{"compound": "cubic cadmium telluride", "system": "[110] axis strained uniaxially by +1.6%", "method": "PBEsol", "V/N [Å^3/atom]": 34, "measured": "unstrained CdTe (F-43m): volume 34.01 Å³/atom (diffraction)"}
{"compound": "zircon-type lutetium orthovanadate", "space_group": "I41/amd", "system": "under 9 GPa pressure", "method": "PBEsol", "V/N [Å^3/atom]": 12, "measured": "LuVO4 (I41/amd) at ambient pressure: volume 12.80 Å³/atom (298 K, diffraction)"}
{"compound": "β-tin silicon", "space_group": "I41/amd", "method": "GFN1-xTB (tight binding)", "V/N [Å^3/atom]": 17, "measured": "Si (Fd-3m): volume 20.02 Å³/atom (diffraction)"}
{"compound": "α-tantalum", "method": "r2SCAN", "V/N [Å^3/atom]": 18, "measured": "volume 18.01 Å³/atom (diffraction)"}
{"compound": "rock salt strontium telluride", "space_group": "Fm-3m", "system": "biaxial ε∥ = +2.4%, (110) plane", "method": "PBEsol", "V/N [Å^3/atom]": 37}
{"compound": "C15 LaNi2", "space_group": "Fd-3m", "method": "PBE", "V/N [Å^3/atom]": 17, "measured": "volume 16.29 Å³/atom (diffraction)"}
{"compound": "TiVGe2", "space_group": "P4/mmm", "method": "r2SCAN", "V/N [Å^3/atom]": 16}
{"compound": "CdGeN2 (cadmium germanium nitride)", "space_group": "R3m", "method": "PET-OMAD-S (machine-learned potential)", "V/N [Å^3/atom]": 13}
{"compound": "wurtzite magnesium telluride", "method": "PBE+D3(BJ)", "V/N [Å^3/atom]": 33, "measured": "volume 32.42 Å³/atom (diffraction)"}
{"compound": "TiMoC2", "space_group": "R-3m", "method": "PBEsol", "V/N [Å^3/atom]": 10}
{"compound": "VLu2PO8", "space_group": "I-4m2", "method": "PET-OMAD-S (machine-learned potential)", "V/N [Å^3/atom]": 12}
{"compound": "cubic rhenium trioxide", "system": "under 20 GPa pressure", "method": "rev-vdW-DF2", "V/N [Å^3/atom]": 13, "measured": "ReO3 (Pm-3m) at ambient pressure: volume 13.02 Å³/atom (diffraction)"}
{"compound": "zinc blende indium antimonide", "space_group": "F-43m", "method": "PBEsol", "V/N [Å^3/atom]": 35, "measured": "volume 33.98 Å³/atom (diffraction)"}
{"compound": "HfPd2Si2", "space_group": "I4/mmm", "method": "PBEsol", "V/N [Å^3/atom]": 15}
{"compound": "ZnMgO2", "space_group": "P3m1", "system": "biaxial ε∥ = +1.5%, (0001) plane", "method": "PBEsol", "V/N [Å^3/atom]": 12}
{"compound": "B1 hafnium carbide", "method": "PET-OMat-S (machine-learned potential)", "V/N [Å^3/atom]": 13}
{"compound": "TlCa", "space_group": "R-3m", "method": "PET-OMAD-S (machine-learned potential)", "V/N [Å^3/atom]": 28, "measured": "TlCa (Pm-3m): volume 28.47 Å³/atom (diffraction)"}
{"compound": "W2TaTi", "space_group": "P4mm", "method": "optB88-vdW", "V/N [Å^3/atom]": 17}
{"compound": "hcp hafnium", "space_group": "P63/mmc", "method": "PBEsol", "V/N [Å^3/atom]": 22, "measured": "volume 22.38 Å³/atom (diffraction)"}
{"compound": "B2 ZnCu", "method": "WC", "V/N [Å^3/atom]": 12, "measured": "volume 12.77 Å³/atom (diffraction)"}
{"compound": "antifluorite lithium oxide", "method": "PBE", "V/N [Å^3/atom]": 8, "measured": "volume 8.18 Å³/atom (diffraction)"}
{"compound": "marcasite-type iron diselenide", "system": "under 4 GPa pressure", "method": "PET-OMat-S (machine-learned potential)", "V/N [Å^3/atom]": 16, "measured": "FeSe2 (Pnnm) at ambient pressure: volume 16.48 Å³/atom (50 K, diffraction)"}
{"compound": "CsCl-type CdLa", "space_group": "Pm-3m", "system": "under 2 GPa pressure", "method": "PBEsol", "V/N [Å^3/atom]": 28, "measured": "CdLa (Pm-3m) at ambient pressure: volume 29.89 Å³/atom (diffraction)"}
{"compound": "Ge2SiC", "space_group": "P-4m2", "system": "biaxial ε∥ = +1.5%, (001) plane", "method": "r2SCAN+rVV10", "V/N [Å^3/atom]": 17}
{"compound": "B3 beryllium sulfide", "system": "[111] axis strained uniaxially by +1.6%", "method": "r2SCAN", "V/N [Å^3/atom]": 15}
{"compound": "TiSe (titanium monoselenide)", "space_group": "P-6m2", "method": "PBEsol", "V/N [Å^3/atom]": 16, "measured": "TiSe (P63/mmc): volume 17.06 Å³/atom (diffraction)"}
{"compound": "Si2GeSn", "space_group": "P-4m2", "method": "PBE", "V/N [Å^3/atom]": 25}
{"compound": "PbLu3C", "space_group": "Pm-3m", "method": "PBEsol", "V/N [Å^3/atom]": 21}
{"compound": "AlCu", "space_group": "P63/mmc", "method": "EAM (force field)", "remark": "doubtful: it relaxed to a cell whose proportions differ from the given one's by over 8%", "V/N [Å^3/atom]": 14, "measured": "AlCu (C2/m): volume 14.03 Å³/atom (diffraction)"}
{"compound": "ThCr2Si2-type BaRh2As2", "space_group": "I4/mmm", "method": "PBEsol", "V/N [Å^3/atom]": 21}
{"compound": "antifluorite lithium telluride", "method": "PBEsol", "V/N [Å^3/atom]": 22, "measured": "volume 22.93 Å³/atom (diffraction)"}
{"compound": "tetragonal PbTiO3", "space_group": "P4mm", "system": "-2.4% biaxial strain in the (001) plane", "method": "LDA", "V/N [Å^3/atom]": 12, "measured": "unstrained PbTiO3 (P4mm): volume 12.68 Å³/atom (298 K, diffraction)"}